Simulation summary

When rhombohedral AgInS2 (R-3m, no. 166) (at 8 gigapascals) is calculated with r²SCAN, the volume is 18.3 Å³/atom. When AgInS2 (R-3m) at ambient pressure is measured, the volume is 19.76 Å³/atom (diffraction).

When wolframite-type InNbO4 ((001) plane strained biaxially by +2%, remaining dimensions unchanged) is calculated with GGA-PBEsol, the hole mass (harmonic mean over directions) is 2.017 m_e and the mean in-plane stress, positive in tension is 7.136 GPa.

We ran SevenNet-0 (machine-learned potential) on monoclinic Mn3AsCl2Br (Pm, no. 6) and found that its volume is 28.5 Å³/atom.

When tetragonal MgZnHg2Te4 (I-42m, no. 121) ((001)-plane biaxial strain: +2%) is calculated with HSE06, the volume is 33.7 Å³/atom.

When LaAg2O4 (I41/a) (+1.5% biaxial strain in the (001) plane, other dimensions held) is calculated with GGA-PBEsol, the energy relative to the unstrained cell is 4.306 meV/atom and the mean in-plane stress, positive in tension is 3.701 GPa.

When rhombohedral Hf4NbC3N2 (R-3m, no. 166) is calculated with GGA-PBEsol, the density of states within about 0.2 eV of the Fermi level is 0.221 states/eV per atom.

We ran rVV10 on trigonal TiVSn2S8 (P-3m1, no. 164) ((0001) plane strained biaxially by -3.6%, remaining dimensions unchanged) and found that its mean distance to the nearest neighbour is 2.486 Å, its shortest distance from V to its first shell of neighbours is 2.416 Å and its longest distance from V to its first shell of neighbours is 2.416 Å.

We ran HSE06 on Co3CuAg4 (P3m1) (remark: doubtful: it includes the strain energy of another functional's geometry) and found that its formation energy is 0.15 eV/atom.

We ran HSE06 on orthorhombic Pd4In (Imma, no. 74) and found that its formation energy is -0.46 eV/atom.

When monoclinic PbZnSn2SeS3 (Cm, no. 8) is calculated with MGGAC, the calculated band gap is 0.24 eV.

We ran MS1 on TaMnNi5Rh (Pmmm) (+0.8% uniaxial strain along [010]) and found that its magnetic moment is 0.72 μB/atom.

When tetragonal Mn5Ga2Si (I4/mmm, no. 139) is calculated with r²SCAN, the density of states within about 0.4 eV of the Fermi level is 0.639 states/eV per atom and the largest spin moment on one atom is 3.693 μB.

We ran HISS on tetragonal Zr2FeNi9 (P4/mmm, no. 123) and found that its magnetic moment is 0.50 μB/atom.

We ran r²SCAN on ScCdIn2 (P4/mmm) and found that its formation energy is -0.40 eV/atom.

When trigonal Sr3MnBi2O9 (P-3m1, no. 164) is calculated with HSE06, the volume is 14.0 Å³/atom.

We ran rVV10 on gamma-TeO2 ([001] axis strained by +2%, remaining dimensions unchanged) (remark: doubtful: it relaxed to a cell whose proportions differ from the given one's by over 8%) and found that its hole mass (harmonic mean over directions) is 3.038 m_e, its energy relative to the unstrained cell is 1.256 meV/atom and its uniaxial stress, positive in tension is 1.216 GPa.